{"compound": "rhombohedral BiFeO3", "method": "rev-vdW-DF2", "atomic volume [A^3/atom]": 12, "experimental value": "volume 12.40 Å³/atom (10 K, diffraction)"}
{"compound": "Cs2NaBiCl6", "space_group": "Fm-3m", "method": "r2SCAN-L", "atomic volume [A^3/atom]": 32, "experimental value": "volume 31.87 Å³/atom (298 K, diffraction)"}